{"compound": "LuAuAl", "space_group": "F-43m", "method": "r2SCAN meta-GGA", "wavenumber of the lowest-lying optical phonon at the Brillouin zone centre (negative if imaginary) [1/cm]": 127.6}
{"compound": "ScAlO3", "space_group": "R3m", "system": "+1% uniaxial strain along [11-20]", "method": "rigid-ion Morse (force field)", "cell volume per atom [Å³ per atom]": 10.3, "expt.": "unstrained ScAlO3 (Pnma): volume 9.30 Å³/atom (293 K, diffraction)"}
{"compound": "BaMoS3", "space_group": "P63/mmc", "method": "GGA-PBEsol", "near-Fermi-level density of states (DOS, window half-width ≈ 0.2 eV) [states/eV per atom]": 0.416, "degree of spin polarisation around E_F [%]": 66.38, "max. atomic spin moment m_s [μ_B]": 1.024}
{"compound": "trigonal LiAg2H6", "space_group": "P321", "method": "GGA-PBEsol", "heat of formation [eV/atom]": 0.21}
{"compound": "tetragonal Sr2RuNbO6", "space_group": "P4/mmm", "system": "under 1.5 GPa", "method": "revPBE", "near-Fermi-level density of states (DOS, window half-width ≈ 0.2 eV) [states/eV per atom]": 0.286, "max. atomic spin moment m_s [μ_B]": 0.000}
{"compound": "monoclinic ordered W0.5Mo0.5S2", "space_group": "Cm", "system": "biaxial ε_∥ = -2.4%, (100) plane", "method": "GFN1-xTB (tight binding)", "hole effective mass (harmonic mean over directions) [m0]": 0.839, "strain energy [meV atom⁻¹]": 13.91, "average in-plane stress (σ_xx + σ_yy)/2 (tensile > 0) [GPa]": -5.638}
{"compound": "tetragonal HfZrGe2O8", "space_group": "P422", "system": "biaxial ε_∥ = -1.2%, (001) plane", "method": "PET-OMAD-S (machine-learned potential)", "strain energy [meV atom⁻¹]": 4.167, "average in-plane stress (σ_xx + σ_yy)/2 (tensile > 0) [GPa]": -5.501}
{"compound": "rhombohedral Li2NbSbO6", "space_group": "R3", "system": "ordered, space group R3, 100% unlike pairs", "method": "SevenNet-0 (machine-learned potential)", "cell volume per atom [Å³ per atom]": 10.9}
{"compound": "hexagonal Ta5C3", "space_group": "P63/mcm", "method": "r2SCAN meta-GGA", "near-Fermi-level density of states (DOS, window half-width ≈ 0.4 eV) [states/eV per atom]": 0.492}
{"compound": "tetragonal CeAg2Ge2", "space_group": "I4/mmm", "method": "PET-OMat-S (machine-learned potential)", "cell volume per atom [Å³ per atom]": 20.8, "expt.": "volume 20.30 Å³/atom (diffraction)"}
{"compound": "cubic MnFeCr4S8", "space_group": "F-43m", "method": "GGA-PBEsol", "remark": "not the ground state", "cell volume per atom [Å³ per atom]": 17.2}
{"compound": "tetragonal TiTaRu2", "space_group": "P4/mmm", "system": "uniaxially strained by -1% along [001]", "method": "SevenNet-l3i5 (machine-learned potential)", "strain energy [meV atom⁻¹]": 0.451, "uniaxial stress (+ tensile, − compressive) [GPa]": -0.989}
{"compound": "orthorhombic BaTiO3", "system": "under 10 GPa", "method": "GGA-PBEsol", "direction-averaged optical dielectric constant": 6.717, "n_avg (long-wavelength limit, mean over directions)": 2.592, "expt.": "BaTiO3 (P4mm) at ambient pressure: electronic permittivity 5.76 (square of refractive index); BaTiO3 (orthorhombic, Amm2) at ambient pressure: refractive index 2.395 (at 589 nm, least principal value)"}
{"compound": "orthorhombic ordered Mg0.25Zn0.75O", "space_group": "Amm2", "system": "under uniaxial strain of +2% in the [100] direction, other dimensions fixed", "method": "GGA-PBEsol", "electron effective mass m* [m0]": 0.21}
{"compound": "monoclinic Fe3PtNi8", "space_group": "C2/m", "method": "GGA-PBE", "near-Fermi-level density of states (DOS, window half-width ≈ 0.4 eV) [states/eV per atom]": 0.874, "degree of spin polarisation around E_F [%]": -57.08, "max. atomic spin moment m_s [μ_B]": 2.905}
{"compound": "cubic TlPbI3", "space_group": "Pm-3m", "method": "r2SCAN meta-GGA", "G_VRH [GPa]": 6.55, "Young's modulus (Voigt–Reuss–Hill average) [GPa]": 17.47, "c11 [GPa]": 43.67, "c12 [GPa]": 4.45, "c44 [GPa]": 2.46}
{"compound": "monoclinic ZrPtS4", "space_group": "P2/m", "system": "biaxial ε_∥ = -2%, (100) plane", "method": "LDA (VWN)", "theoretical energy band gap [eV]": 0.41}
{"compound": "trigonal Ta2NbMoCo8", "space_group": "P3m1", "system": "biaxial ε_∥ = +0.8%, (0001) plane", "method": "GGA-PBE", "near-Fermi-level density of states (DOS, window half-width ≈ 0.4 eV) [states/eV per atom]": 1.495, "degree of spin polarisation around E_F [%]": -11.13, "max. atomic spin moment m_s [μ_B]": 1.113, "strain energy [meV atom⁻¹]": 1.342, "average in-plane stress (σ_xx + σ_yy)/2 (tensile > 0) [GPa]": 3.008}
{"compound": "rhombohedral ordered GaTe0.5Se0.5", "space_group": "R3m", "system": "under 4 GPa", "method": "PBE+D3(BJ)", "cell length a [angstrom]": 3.847, "unit cell dimension c [angstrom]": 23.09, "ρ [g/cm^3]": 5.824, "⟨d_NN⟩ [angstrom]": 2.473, "shortest Te nearest-neighbour distance [angstrom]": 2.597, "longest Te–neighbour distance in the first coordination sphere [angstrom]": 2.597}
{"compound": "B1 PbS", "system": "under 2 GPa", "method": "GGA-PBE", "hole effective mass (harmonic mean over directions) [m0]": 0.117, "expt.": "PbS (Fm-3m) at ambient pressure: hole mass 0.1 m_e"}
{"compound": "Mo2SSe3", "system": "sheet", "method": "GGA-PBEsol", "wavenumber of the lowest-lying optical phonon at the Brillouin zone centre (negative if imaginary) [1/cm]": 115.9}
{"compound": "hexagonal SnMoS4", "space_group": "P-6m2", "method": "r2SCAN+D3(BJ)", "theoretical direct gap E_g,dir [eV]": 1.215}
{"compound": "HfGeO4", "space_group": "Cmmm", "method": "GGA-PBE", "electron effective mass m* [m0]": 0.33}
{"compound": "LaGdO3", "space_group": "P3m1", "method": "GGA-PBE", "cell length a [angstrom]": 3.846, "unit cell dimension c [angstrom]": 6.071, "ρ [g/cm^3]": 7.349, "⟨d_NN⟩ [angstrom]": 2.363, "shortest La nearest-neighbour distance [angstrom]": 2.357, "longest La–neighbour distance in the first coordination sphere [angstrom]": 2.633}
{"compound": "tetragonal PbTiO3", "space_group": "P4mm", "method": "GGA-PBE", "c33 [GPa]": 45.25, "c44 [GPa]": 34.12, "Hill-averaged Poisson ratio": 0.250, "speed of sound (longitudinal, polycrystalline) [km/s]": 4.009, "transverse wave speed c_T in a polycrystalline solid [km/s]": 2.313, "Debye temperature Θ_D from the average sound velocity [K]": 316.9, "expt.": "C33 60 GPa (single crystal, Brillouin scattering), C44 65 GPa (perovskite, 300 K, Brillouin scattering), Poisson's ratio 0.2 (perovskite, ceramic, approximate), Debye temperature 337 K (polycrystal, calorimetric, specific heat)"}
{"compound": "monoclinic ordered ZnS0.25Se0.75", "space_group": "Cm", "method": "PBE0@PBE", "theoretical direct gap E_g,dir [eV]": 3.263}
{"compound": "hexagonal Na2S", "space_group": "P63/mmc", "method": "r2SCAN meta-GGA", "cell volume per atom [Å³ per atom]": 20.0, "expt.": "Na2S (Fm-3m): volume 23.39 Å³/atom (diffraction)"}
{"compound": "orthorhombic CoAgSn2", "space_group": "Pmn21", "method": "PET-OMat-S (machine-learned potential)", "heat of formation [eV/atom]": 0.09}
{"compound": "trigonal Ba3ZrSn2O9", "space_group": "P-3m1", "method": "SevenNet-l3i5 (machine-learned potential)", "c44 [GPa]": 90.70}
{"compound": "trigonal AgLiClBr", "space_group": "P3m1", "system": "biaxial ε_∥ = +3%, (10-10) plane", "method": "PBE+D4", "strain energy [meV atom⁻¹]": 2.940, "average in-plane stress (σ_xx + σ_yy)/2 (tensile > 0) [GPa]": 0.711}
{"compound": "cubic ZrCo2", "space_group": "Fd-3m", "method": "rSCAN", "near-Fermi-level density of states (DOS, window half-width ≈ 0.2 eV) [states/eV per atom]": 1.207}
{"compound": "Sn2CGe", "space_group": "P-4m2", "method": "GGA-PBEsol", "cell volume per atom [Å³ per atom]": 21.6}